stishovite (SiO2), (110)-oriented surface, 9.0 Å film
functional: LDA
VBM depth below vacuum: 8.06 eV
measured: SiO2 (amorphous): ionisation energy 9.4 eV

Zn5S3Se2 (R3m), (11-20)-oriented surface, 7.7 Å film
functional: LDA
VBM depth below vacuum: 6.13 eV

K3P (P63/mmc), (0001)-oriented surface, 15.2 Å film
functional: PBE+D3
VBM depth below vacuum: 2.11 eV

Sb4Se3Te3 (Pm), freestanding sheet, 2 layers
functional: PBEsol+D3
remark: doubtful
VBM depth below vacuum: 5.07 eV

HfZrSnSe6, neutral Hf-on-Zr antisite in a sheet, 36-atom cell
functional: PBE
VBM depth below vacuum: 5.81 eV

Li4C2PN3 (Amm2), (110)-oriented surface, 8.0 Å film
functional: r2SCAN
VBM depth below vacuum: 5.09 eV

alpha-SnO (P4/nmm), sheet, 2 layers
functional: PBE+D3(BJ)
VBM depth below vacuum: 4.52 eV
measured: SnO (P4/nmm): ionisation energy 4.65 eV (film, p-type, measured in air, photoelectron spectroscopy in air)

tungstenite (WS2) (P63/mmc), freestanding sheet, 3 layers
functional: HSE06@PBE
VBM depth below vacuum: 5.42 eV
measured: WS2 (R3m): ionisation energy 5.74 eV (film, 1 layer)

Sb2S3 (Pnma), freestanding sheet, 2 layers
functional: HSE06@PBE
VBM depth below vacuum: 5.70 eV

Au2O3 (Fdd2), (010) surface, 12.8 Å film
functional: PBE
VBM depth below vacuum: 6.58 eV

rhombohedral MoS2, freestanding sheet, 3 layers
functional: HSE06@PBE
remark: doubtful
VBM depth below vacuum: 5.34 eV
measured: MoS2 (2H monolayer, P63/mmc): ionisation energy 6.02 eV (monolayer, UPS)

SnSi3 (Pmn21), (100)-oriented surface, 6.0 Å film, hydrogen-capped
functional: r2SCAN
VBM depth below vacuum: 4.94 eV

barite-type KO4Cl, (001)-oriented surface, 10.9 Å film
functional: PBE
VBM depth below vacuum: 7.22 eV

antifluorite Li2Se, (110)-oriented surface, 17.0 Å film
functional: r2SCAN
VBM depth below vacuum: 5.48 eV

WSSe, neutral S on the Se site in a sheet, 36-atom cell
functional: rSCAN
remark: doubtful
VBM depth below vacuum: 6.00 eV

LiGaCl4 (C2/m), freestanding sheet, 1 layer
functional: LDA
VBM depth below vacuum: 7.96 eV